With BEEF-vdW, we obtain for RhLa2 in No. 58 an E_form of -0.54 eV atom⁻¹.
Calculations on VWIrAu in Pmmm with DFT-PBEsol yield an E_form of -0.06 eV atom⁻¹.
Calculations on Pb2GeSSe2 in No. 107 with DFT-PBEsol yield an E_form of -0.41 eV atom⁻¹.
With DFT (r2SCAN), we obtain for NaBiSe2 in R3m an E_form of -0.82 eV atom⁻¹.
Calculations on Zr6C5 in No. 12 with hybrid DFT (HSE06) (remark: doubtful: it includes the strain energy of another functional's geometry) yield an E_form of -1.00 eV atom⁻¹.
With MS1, we obtain for Y3InS6 in R3 an E_form of -1.82 eV atom⁻¹.
With PET-OMat-S (machine-learned potential), we obtain for VZrTaN3 in No. 143 an E_form of -1.16 eV atom⁻¹.
With r2SCAN+D3(BJ), we obtain for AlSe in No. 194 an E_form of -0.33 eV atom⁻¹.
Calculations on Sn3InLa6 in No. 25 with PET-MAD-S 1.6 (machine-learned potential) yield an E_form of -0.72 eV atom⁻¹.
Calculations on Ti2N in No. 166 with hybrid DFT (HSE06) yield an E_form of -1.33 eV atom⁻¹. When Ti2N (P42/mnm) is measured, the formation enthalpy is -397.4 kJ/mol, or -1.373 eV/atom (handbook value quoted as experimental).
With AM05, we obtain for PtK2Sb2 in No. 63 an E_form of -0.42 eV atom⁻¹.
With DFT (r2SCAN), we obtain for MgTa2S6 in Imm2 an E_form of -1.04 eV atom⁻¹.
With RPA@r2SCAN, we obtain for TeO2 in No. 41 an E_form of -0.74 eV atom⁻¹. In experiments on TeO2 (P41212), the formation enthalpy is -322.7 kJ/mol.
Calculations on Ni5Ta in No. 12 with DFT-PBEsol yield an E_form of -0.25 eV atom⁻¹.
Calculations on AuAgBa2Sb2 in No. 187 with PET-OMat-S (machine-learned potential) yield an E_form of -0.84 eV atom⁻¹.
With DFT-PBEsol, we obtain for GaInLu in No. 187 an E_form of -0.43 eV atom⁻¹.